First-principles data

With r²SCAN+rVV10, we obtain for CsTlGeSeS2 (C2/m) a V/N of 30.9 Å³/atom. Calculations on InGa14Al (Amm2) with r2SCAN yield a V/N of 18.3 Å³/atom. Calculations on Ti6ZnBi2 (P-62m) with r2SCAN yield a V/N of 18.8 Å³/atom. With r2SCAN, we obtain for Cu3Te2 (P-42_1m) a V/N of 20.4 Å³/atom. Calculations on Sr2CaZn2Ge2 (R-3m) with r²SCAN+rVV10 yield a V/N of 27.7 Å³/atom. Calculations on Sc4CoCu2Al (R-3m) with r2SCAN yield a V/N of 17.2 Å³/atom. With r²SCAN+rVV10, we obtain for Sr2YAlTe5 (Cmc2_1) a V/N of 33.1 Å³/atom. With r2SCAN, we obtain for Pd2PtSn (P4/mmm) a V/N of 16.1 Å³/atom. When BaCu4TiO(PO4)4 (P4212) is measured, the volume is 12.16 Å³/atom (294 K, diffraction). Calculations on BaCu4TiO(PO4)4 (P4/nmm) with r²SCAN+U yield a V/N of 12.3 Å³/atom. With r²SCAN+U, we obtain for Ba2SrCu3O6 (P4/mmm) a V/N of 15.4 Å³/atom. In the lab, C4H5N3O4S (P21/c) shows a volume of 10.30 Å³/atom (150 K, diffraction). Calculations on C4H5N3O4S (P2_1/c) with r²SCAN+rVV10 yield a V/N of 9.8 Å³/atom. Calculations on CaGe2Br6 (C2/m) with r²SCAN+rVV10 yield a V/N of 30.1 Å³/atom.